Simulation summary

At the DFT (PBEsol) level, a GaB2N3(100) slab in Imm2, No. 44 (film thickness 6.8 Å) shows a surface energy of 1.81 J/m².
At the PBEsol+D3(BJ) level, Mg2Cd2CaZnO6 in Cm, No. 8 (remark: doubtful: it includes the strain energy of another functional's geometry) shows a formation energy of -1.98 eV per atom.
According to DFT (PBE), a c-boron monophosphide(110) slab (film thickness 16.1 Å) has an electron affinity of 5.10 eV.
According to SevenNet-l3i5 (machine-learned potential), the (10-10) surface plane of CdS (cadmium monosulfide) in P63/mmc, No. 194 (film thickness 9.9 Å) has a surface energy of 0.36 J/m².
According to revTPSS, a Ge-on-Sn substitution in SnSe2O6 in Pa-3, No. 205 (1 of 4 replaced) has a computed widest gap near the Fermi level of 3.295 eV and a computed gap between filled and empty levels of 3.295 eV.
At the DFT-LDA level, a neutral missing N atom (site 2 of 2) in In6N2As3Sb in P3m1, No. 156 (36-atom host supercell) shows a mean outward shift of the defect site's first shell of neighbours of -0.017 Å and a largest shift of a host atom of 0.949 Å.
At the PBE+D3(BJ) level, Sn2GeSe6 in P-31m, No. 162 shows a volume of 24.6 Å³ per atom.
At the DFT (PBE) level, RuCuAl2 in Cmme shows a lattice constant a of 5.107 Å, a lattice constant b of 8.215 Å, a lattice constant c of 5.162 Å, a density of 6.704 g/cm³, a mean distance to the nearest neighbour of 2.560 Å and a shortest distance between two atoms of 2.553 Å.
According to MACE-MPA-0 (machine-learned potential), a Co-on-Si substitution (next to 1 C) in Si4CGe3 in R3m, No. 160 (1 of 16 replaced) has a substitution energy of 0.41 eV.
According to DFT (PBE), the (100) surface of ScPO4 in I-4 (11.4 Å film) has an electron affinity of 3.82 eV.
According to DFT (PBE), a rhombohedral perovskite BiAlO3(11-20) slab (film thickness 10.8 Å) has a surface energy of 1.08 J/m².
At the PBE+D3(BJ) level, a Rb-on-K substitution (6-fold site) in K3GaO3 in C2/m, No. 12 (1 of 12 replaced) shows a computed widest gap near the Fermi level of 2.696 eV and a computed gap between filled and empty levels of 2.696 eV.
Experimentally, GaP (F-43m) has an electronic permittivity of 9.1 (cubic) and a refractive index of 2.964 (at 10000 nm). According to DFT (PBE), GaP (gallium monophosphide) has a mean electronic relative permittivity of 10.78, a long-wavelength refractive index (mean over directions) of 3.283 and a birefringence (extraordinary less ordinary index) of 0.000.
According to r2SCAN meta-GGA, the (100) surface plane of PaSb2 (protactinium diantimonide) in P4/nmm, No. 129 (film thickness 10.7 Å) has a density of states within about 0.2 eV of the Fermi level of 0.781 states/eV per atom.
At the AM05 level, a neutral O vacancy (site 1 of 4) in Re3MoO12 in P4/mmm (32-atom cell, from the pure elements) (remark: doubtful: it includes the strain energy of another functional's geometry) shows a formation energy of 4.01 eV.
At the DFT (PBE) level, a slab cut parallel to the (010) plane of Ta2O5 (ditantalum pentoxide) (roughly 13 Å in thickness, outermost O sites occupied by Se) shows a mean distance to the nearest neighbour of 2.124 Å, a height between the outermost atoms of 13.81 Å and a distance from a replaced site to the nearest atom of the rest of the film of 2.578 Å.
Experiment gives Sb2SeTe2 (R-3m) a volume of 30.32 Å³/atom (302 K, diffraction). According to MACE-MPA-0+D3(BJ) (machine-learned potential), Sb2SeTe2 in Pm, No. 6 has a volume of 29.8 Å³ per atom.
At the DFT-LDA level, the (11-20) surface of Sr2OS in R-3m (5.9 Å film) shows an ionization potential of 3.49 eV.
According to DFT (PBEsol), the (100) surface plane of YNi2B2C (yttrium nickel borocarbide) in I4/mmm, No. 139 (film thickness 3.5 Å) has a mean distance to the nearest neighbour of 1.797 Å, a distance between the film's outermost nuclei of 1.935 Å and a shortest distance between two atoms of 1.471 Å.
At the DFT (PBE) level, TaSi4C5 in R3m, No. 160 shows a density of states within about 0.4 eV of the Fermi level of 0.208 states/eV per atom.
According to DFT (PBE), a neutral O vacancy (site 2 of 4) in WGe2SiO8 in Cmm2 (24-atom cell, from the pure elements) (remark: doubtful: it includes the strain energy of another functional's geometry) has a formation energy of 3.88 eV.
According to PBEsol+D3, the (110) surface of chalcopyrite ZnSnP2 in I-42d (7.9 Å film) (remark: doubtful: it includes the strain energy of another functional's geometry) has a surface energy of 1.01 J/m².
According to DFT-LDA, a sheet of Fe3NiI4Br4 has a density of states within about 0.4 eV of the Fermi level of 1.062 states/eV per atom, a spin polarisation near the Fermi level of -63.37 % and a largest spin moment on one atom of 3.357 μB.
At the DFT (PBE) level, a neutral missing Ga atom (site 1 of 2) in InGa2Al3N6 in P3m1, No. 156 (36-atom host supercell) (remark: doubtful: the moment doesn't fit the electron count, so bands are partly filled on this k-mesh) shows a computed widest gap near the Fermi level of 1.168 eV and a computed gap between filled and empty levels of 0.000 eV.
According to DFT (PBE), SnSb (tin antimonide) in P4/mmm, No. 123 has a density of states within about 0.2 eV of the Fermi level of 0.569 states/eV per atom.
At the r2SCAN meta-GGA level, a neutral missing Si atom in Zr2CSi in Pmc21, No. 26 (pure-element reservoirs, 32-atom supercell) (remark: doubtful: it includes the strain energy of another functional's geometry) shows a formation energy of 1.03 eV.
At the r2SCAN+rVV10 level, the (11-20) surface of C2Si in P3m1 (7.3 Å film) shows a surface energy of 2.67 J/m².
At the DFT (PBEsol) level, a Ge-on-Si substitution (4-fold site) in CoNiSi4 in R-3m, No. 166 (1 of 16 replaced) shows a lattice constant a of 3.783 Å, a lattice constant c of 18.55 Å, a mean distance from the doped site to its 4 nearest neighbours of 2.349 Å and a change in volume per atom of 0.989 %.
According to DFT (PBEsol), LaLuO3 (lanthanum lutetium oxide) in P21/m, No. 11 (remark: doubtful: it includes the strain energy of another functional's geometry) has a formation energy of -3.52 eV per atom.
When SrB6 (Pm-3m) is measured, the work function is 2.7 eV (effective Richardson value, thermionic emission). According to DFT-LDA, the (110) surface plane of SrB6 (strontium boride) in Pm-3m, No. 221 (film thickness 14.7 Å) has a work function of 5.14 eV.
According to PBE+D3(BJ), a free-standing 2D crystal of In4Se3S in Cm, No. 8 (1L nanosheet) (remark: doubtful) has an electron affinity of 4.36 eV.
According to DFT (PBE), Hf2ZrSnSe8 in P1, No. 1 has a density of 6.944 g/cm³, a mean distance to the nearest neighbour of 2.677 Å, a lattice constant a of 6.534 Å, a lattice constant b of 6.549 Å, a lattice constant c of 6.709 Å and a mean distance from Zr to its 7 nearest neighbours of 2.785 Å.